{"formula": "TiVP2S6", "sg": "C2", "xc": "PBE+D3(BJ)", "remark": "doubtful", "D(E) averaged from about 0.2 eV below to about 0.2 eV above E_F [states/eV per atom]": 0.286, "near-E_F spin polarization [%]": -98.62, "largest single-site spin moment (m_max) [Bohr magnetons]": 1.874}
{"formula": "AlB2", "case": "(10-11) film, about 12 Å thick, with Mn for the outermost Al", "xc": "PBEsol", "D(E) averaged from about 0.2 eV below to about 0.2 eV above E_F [states/eV per atom]": 0.301, "near-E_F spin polarization [%]": -37.47, "largest single-site spin moment (m_max) [Bohr magnetons]": 2.838}
{"formula": "AuCu3(11-20)", "sg": "R-3m", "case": "4.0-Å-thick slab", "xc": "PBE", "remark": "doubtful: the k-mesh, or the interpolation on it, may be too coarse", "D(E) averaged from about 0.2 eV below to about 0.2 eV above E_F [states/eV per atom]": 0.291}
{"formula": "GaIn5Pt3(100)", "sg": "I-4m2", "case": "4.5-Å-thick slab", "xc": "PBE", "D(E) averaged from about 0.2 eV below to about 0.2 eV above E_F [states/eV per atom]": 0.607}
{"formula": "NiAs (nickel monoarsenide)", "case": "(11-20) slab, roughly 7 Å in thickness, outermost Ni sites occupied by Co", "xc": "r²SCAN", "D(E) averaged from about 0.2 eV below to about 0.2 eV above E_F [states/eV per atom]": 0.527}
{"formula": "Ag3Cd(0001)", "sg": "P63/mmc", "case": "9.5-Å-thick slab", "xc": "PBEsol", "D(E) averaged from about 0.2 eV below to about 0.2 eV above E_F [states/eV per atom]": 0.441}
{"formula": "Tl2WCl6", "sg": "Fm-3m", "xc": "LDA", "D(E) averaged from about 0.2 eV below to about 0.2 eV above E_F [states/eV per atom]": 1.164}
{"formula": "LiAg", "sg": "I41/amd", "case": "(001) surface, 6.0 Å film", "xc": "PBE+D4", "remark": "doubtful", "D(E) averaged from about 0.2 eV below to about 0.2 eV above E_F [states/eV per atom]": 0.377}
{"formula": "Au2SnTe3(100)", "sg": "Imm2", "case": "4.6-Å-thick slab", "xc": "PBE", "D(E) averaged from about 0.2 eV below to about 0.2 eV above E_F [states/eV per atom]": 0.301}
{"formula": "hcp metallic silver(0001)", "sg": "P63/mmc", "case": "9.6-Å-thick slab", "xc": "r²SCAN", "D(E) averaged from about 0.2 eV below to about 0.2 eV above E_F [states/eV per atom]": 0.292}
{"formula": "BaN2 (barium diazenide)", "sg": "C2/c", "case": "(010) facet, 8.7-Å-thick slab", "xc": "PBEsol", "D(E) averaged from about 0.2 eV below to about 0.2 eV above E_F [states/eV per atom]": 0.531}
{"formula": "CdI2-type iron diiodide", "xc": "r2SCAN+rVV10", "D(E) averaged from about 0.2 eV below to about 0.2 eV above E_F [states/eV per atom]": 0.887, "⟨v_F⟩ [10⁵ m/s]": 1.386, "near-E_F spin polarization [%]": -100, "largest single-site spin moment (m_max) [Bohr magnetons]": 3.505, "measured": "ordered moment 3.7 μB (for Fe)"}
{"formula": "ZrWGe2Si2", "sg": "Amm2", "case": "(010) surface, 9.5 Å film", "xc": "r2SCAN+D3(BJ)", "remark": "doubtful", "D(E) averaged from about 0.2 eV below to about 0.2 eV above E_F [states/eV per atom]": 0.532}
{"formula": "hexagonal diamond Sn", "sg": "P63/mmc", "xc": "r²SCAN", "remark": "doubtful", "D(E) averaged from about 0.2 eV below to about 0.2 eV above E_F [states/eV per atom]": 0.021}
{"formula": "L12 PtNi3", "sg": "Pm-3m", "case": "(111) surface, 8.3 Å film", "xc": "LDA", "D(E) averaged from about 0.2 eV below to about 0.2 eV above E_F [states/eV per atom]": 1.727, "near-E_F spin polarization [%]": -66.88, "largest single-site spin moment (m_max) [Bohr magnetons]": 0.720}
{"formula": "TiTaSi2", "sg": "R-3m", "case": "(11-20) surface, 7.2 Å film", "xc": "optB86b-vdW", "D(E) averaged from about 0.2 eV below to about 0.2 eV above E_F [states/eV per atom]": 0.800}
{"formula": "orthorhombic platinum monosilicide", "xc": "RPBE", "D(E) averaged from about 0.2 eV below to about 0.2 eV above E_F [states/eV per atom]": 0.226}
{"formula": "AgCuNiSn", "sg": "F-43m", "xc": "PBE", "D(E) averaged from about 0.2 eV below to about 0.2 eV above E_F [states/eV per atom]": 0.416, "⟨v_F⟩ [10⁵ m/s]": 8.023, "Voigt–Reuss–Hill shear modulus [GPa]": 25.80, "E_Hill [GPa]": 72.05, "elastic constant C11 [GPa]": 124.2, "elastic constant C12 [GPa]": 111.3}
{"formula": "fcc cobalt metal", "xc": "LDA", "D(E) averaged from about 0.2 eV below to about 0.2 eV above E_F [states/eV per atom]": 1.217, "⟨v_F⟩ [10⁵ m/s]": 3.537, "near-E_F spin polarization [%]": -67.82, "largest single-site spin moment (m_max) [Bohr magnetons]": 1.561, "measured": "Co (cubic close-packed (fcc), nanocrystalline, Fm-3m): ordered moment 1.8 μB (film, 21.6 nm, for Co, 300 K, SQUID magnetometry)"}
{"formula": "MoPt", "case": "(001) slab, thickness ≈ 10 Å, indexed as {10-10} in the underlying hexagonal cell, Ge substituted for the outermost Pt", "xc": "LDA", "D(E) averaged from about 0.2 eV below to about 0.2 eV above E_F [states/eV per atom]": 0.698}
{"formula": "body-centered cubic elemental tantalum", "xc": "PBE", "D(E) averaged from about 0.2 eV below to about 0.2 eV above E_F [states/eV per atom]": 1.351, "⟨v_F⟩ [10⁵ m/s]": 5.871}
{"formula": "AlIn4N2Sb3", "sg": "R3m", "xc": "r2SCAN+D3(BJ)-ATM", "remark": "doubtful", "D(E) averaged from about 0.2 eV below to about 0.2 eV above E_F [states/eV per atom]": 0.183}
{"formula": "Ge2NiPt(010)", "sg": "P21/m", "case": "7.2-Å-thick slab", "xc": "PBE", "D(E) averaged from about 0.2 eV below to about 0.2 eV above E_F [states/eV per atom]": 0.503}
{"formula": "Hg (quicksilver)", "case": "(101) slab, roughly 12 Å in thickness, outermost Hg sites occupied by Cd", "xc": "PBE", "remark": "doubtful", "D(E) averaged from about 0.2 eV below to about 0.2 eV above E_F [states/eV per atom]": 0.267}